Calculated properties

ordered TiSi0.5Ge0.5 in C2/m, no. 12 was studied in r2SCAN (remark: doubtful), where its mean Fermi velocity equals 3.528 10⁵ m/s.
Within PBE+D3(BJ), Ge-I(001) surface (10.0 Å film, hydrogen-capped) is found to have a calculated band gap of 1.1 eV.
Within rVV10, neutral Se on the Pd site in orthorhombic PdSe2 (24-atom cell, Se-rich) is found to have a formation energy of 1.1 eV.
Within r2SCAN, BiIn2Ag3O6(010) surface in C2/m, no. 12 (5.1 Å film) (remark: doubtful: it includes the strain energy of another functional's geometry) is found to have a surface energy of 1.0 J/m2.
Within PW91, Heusler InCo2Fe (remark: doubtful: it includes the strain energy of another functional's geometry) is found to have a formation energy of 0.1 eV/atom.
A neutral Sn vacancy defect (site 3 of 3) in Sn5CdO6 in Pmm2, no. 25 (24-atom cell) was studied in rVV10, where its density of states within about 0.4 eV of the Fermi level equals 0.210 states/eV per atom.
The (010) surface of Ca3MnO4 in C2/m (5.0 Å film) was studied in PBEsol, where its magnetic moment equals 0.6 μB/atom.
A substitutional P impurity at the C site (next to 6 Zr) in Nb2Zr4C3N3 in P-3m1, no. 164 (11.1% P) was studied in optB86b-vdW, where its density of states within about 0.4 eV of the Fermi level equals 0.303 states/eV per atom.
Within PBE, VInC2 in P3m1, no. 156 is found to have a density of states within about 0.4 eV of the Fermi level of 0.392 states/eV per atom.
C substituting for N (site 4 of 4) in GaAl3N4 in P3m1 (under +3% of biaxial strain in the (0001) plane, 25% C) was studied in HSE06+D3(BJ) (remark: doubtful), where its calculated widest gap near the Fermi level equals 2.073 eV, its net spin moment of the cell equals 0.121 μB and its largest spin moment on one atom equals 0.063 μB. When Al0.75Ga0.25N (alloy, wurtzite, P63mc) is measured, the band gap is 5.25 eV (film, 300 K, deep-UV photoluminescence).
Within PET-OMat-S (machine-learned potential), a neutral Al vacancy defect (site 2 of 2) in ordered Sc0.25In0.375Al0.375N in Cmm2, no. 35 (32-atom cell, from the pure elements) is found to have a formation energy of 8.8 eV.
Within rev-vdW-DF2, a nanosheet of ordered SnS0.5Se1.5 in Pm, no. 6 (1 layer) (remark: doubtful) is found to have an ionization potential of 6.3 eV.
Within PET-OMat-S (machine-learned potential), a neutral N vacancy (site 3 of 4) in Ge3N4 in P31c (28-atom cell, Ge-rich) is found to have a formation energy of 2.3 eV.
A substitutional I impurity at the Te site in LuTe in P63/mmc, no. 194 (25% I) was studied in PBEsol, where its lattice constant a equals 3.884 Å, its lattice constant c equals 8.059 Å, its mean distance from the doped site to its 6 nearest neighbours equals 3.109 Å and its change in volume per atom equals -0.519 %.
Within PBEsol, ordered GeS0.5Te0.5(010) surface in Cm, no. 8 (6.0 Å film) is found to have a mean distance to the nearest neighbour of 2.485 Å, a distance between the film's outermost nuclei of 4.141 Å and a shortest distance between two atoms of 2.227 Å.
Within r2SCAN+D3(BJ), a nanosheet of ordered GaSe0.5S0.5 in R3m, no. 160 (3 layers) is found to have a calculated band gap of 1.7 eV.